Calculated properties

According to rev-vdW-DF2, BaPdBiO₆ (space group P312) has a DOS within ~0.2 eV of E_F of 0.983 states/eV per atom.
According to r²SCAN+rVV10, Mg4ScAg (space group P4/mmm) has a DOS within ~0.2 eV of E_F of 0.605 states/eV per atom.
According to DFT (PBEsol), CaPdSn (space group P4/nmm) (on the lattice of CaNiSn) has a DOS within ~0.2 eV of E_F of 0.598 states/eV per atom.
At the r2SCAN meta-GGA level, ErSeF (space group P4/nmm) (lattice fixed to that of ErSF) shows a DOS within ~0.2 eV of E_F of 1.714 states/eV per atom, a spin polarization P close to the Fermi level of -89.33 % and a largest local magnetic moment (spin contribution) of 2.802 μB.
At the rVV10 level, ZrSn2Se4Te2 (space group P3m1) (+1.5% biaxial strain in the (0001) plane, other dimensions held) shows a DOS within ~0.2 eV of E_F of 0.227 states/eV per atom, an energy relative to the unstrained structure of 3.936 meV/atom and an average in-plane normal stress (+ tensile, − compressive) of 1.454 GPa.
According to DFT (PBEsol), Cu₃As (space group P6₃22) has a DOS within ~0.2 eV of E_F of 0.424 states/eV per atom.
At the WC level, RuCu₄Al₅ (space group P4/mmm) shows a DOS within ~0.2 eV of E_F of 0.211 states/eV per atom.
At the HSE03 level, TiAlH6 (space group R-3) (on the lattice of CrAlH6) (remark: doubtful: the run may have ended in a false, metastable or unconverged electronic or spin state) shows a DOS within ~0.2 eV of E_F of 0.285 states/eV per atom.
According to r2SCAN meta-GGA, Ba₂VS₂Se₂ (space group I4/mmm) (lattice fixed to that of Ba₂TaS₂Se₂) has a DOS within ~0.2 eV of E_F of 0.561 states/eV per atom, a spin polarization P close to the Fermi level of 94.83 % and a largest local magnetic moment (spin contribution) of 1.367 μB.
According to r2SCAN meta-GGA, CuGeAsSe (space group R3m) has a DOS within ~0.2 eV of E_F of 0.130 states/eV per atom.
At the HSEsol level, TiRh₂Al (space group P4/mmm) shows a DOS within ~0.2 eV of E_F of 0.375 states/eV per atom and a mean Fermi speed of 5.303 10⁵ m/s.
According to rVV10, Sr₂CuZn (space group R3m) (+1.2% strain applied along the [112̄0] axis) has a DOS within ~0.2 eV of E_F of 0.660 states/eV per atom and a mean Fermi speed of 5.048 10⁵ m/s.
According to r²SCAN+SOC, TiVW₂N₂ (space group Imm2) has a DOS within ~0.2 eV of E_F of 0.454 states/eV per atom.
According to HSE06 hybrid DFT, Ti₂Zr₄B₃C (space group C2) has a DOS within ~0.2 eV of E_F of 0.345 states/eV per atom.
According to r2SCAN meta-GGA, Ta₂CN (space group P3m1) has a DOS within ~0.2 eV of E_F of 0.535 states/eV per atom and a mean Fermi speed of 3.646 10⁵ m/s.
At the r2SCAN meta-GGA level, MnPd2PtO6 (space group Cmmm) shows a DOS within ~0.2 eV of E_F of 0.371 states/eV per atom, a spin polarization P close to the Fermi level of -6.79 % and a largest local magnetic moment (spin contribution) of 4.141 μB.
At the HSE06 hybrid DFT level, NiSnSb (space group Pmn2₁) shows a DOS within ~0.2 eV of E_F of 0.253 states/eV per atom.
At the LDA (VWN) level, MgRhNi₂C (space group P4/mmm) (lattice fixed to that of MgCoNi₂C) shows a DOS within ~0.2 eV of E_F of 0.418 states/eV per atom and a largest local magnetic moment (spin contribution) of 0.000 μB.
According to r2SCAN meta-GGA, BaRhZn2 (space group R3m) (on the lattice of BaRhCu2) has a DOS within ~0.2 eV of E_F of 0.445 states/eV per atom, a mean Fermi speed of 4.426 10⁵ m/s, a directionally averaged bare plasma frequency of 3.692 eV, an in-plane Drude plasma frequency of 4.205 eV, an intraband plasma energy for polarisation parallel to the c axis of 2.352 eV and a directionally averaged resistivity–mean free path product of 20.80 10⁻¹⁶ Ω m².
According to GFN1-xTB (tight binding), PbGe7 (space group P3m1) has a DOS within ~0.2 eV of E_F of 0.118 states/eV per atom.
At the DFT (PBEsol) level, Ba₂AuO₄ (space group I4/mmm) shows a DOS within ~0.2 eV of E_F of 0.095 states/eV per atom.
At the TPSS level, MgLa₃N (space group Pm3̄m) shows a DOS within ~0.2 eV of E_F of 0.904 states/eV per atom.
According to r2SCAN meta-GGA, Sr3Fe2O5 (space group Immm) (at 2 GPa) has a DOS within ~0.2 eV of E_F of 0.218 states/eV per atom, a spin polarization P close to the Fermi level of -65.85 % and a largest local magnetic moment (spin contribution) of 3.224 μB. In experiments on Sr3Fe2O5 (Immm), the ordered moment is 2.76 μB (for Fe, at 1.4 K, by neutron diffraction, on a powder).
According to r²SCAN+SOC, HfTiNb2Ge2 (space group I4mm) has a DOS within ~0.2 eV of E_F of 0.489 states/eV per atom.
According to HSE06 hybrid DFT, Au₃Li (space group P4/mmm) has a DOS within ~0.2 eV of E_F of 0.207 states/eV per atom.
At the HISS+SOC level, TaRuN₂ (space group Pmm2) shows a DOS within ~0.2 eV of E_F of 0.194 states/eV per atom and a mean Fermi speed of 5.393 10⁵ m/s.
At the r²SCAN+SOC level, La2PtAu (space group R-3m) shows a DOS within ~0.2 eV of E_F of 0.607 states/eV per atom and a mean Fermi speed of 4.831 10⁵ m/s.
According to r2SCAN meta-GGA, ZrGe (space group Fm3̄m) has a DOS within ~0.2 eV of E_F of 0.217 states/eV per atom, a mean Fermi speed of 5.085 10⁵ m/s, a directionally averaged bare plasma frequency of 2.658 eV and a directionally averaged resistivity–mean free path product of 38.94 10⁻¹⁶ Ω m².
According to DFT (PBEsol), V₂Nb₅ (space group R3̄m) has a DOS within ~0.2 eV of E_F of 1.481 states/eV per atom.
At the HSE06 hybrid DFT level, Hf₂Zr₃Zn (space group P4/mmm) shows a DOS within ~0.2 eV of E_F of 0.963 states/eV per atom.
At the SG4 level, Sr₂ZnCd₃Pb₂Si₂ (space group C2) shows a DOS within ~0.2 eV of E_F of 0.377 states/eV per atom.
At the r²SCAN+rVV10 level, Hf₂SbS (space group R3m) shows a DOS within ~0.2 eV of E_F of 0.565 states/eV per atom and a mean Fermi speed of 5.233 10⁵ m/s.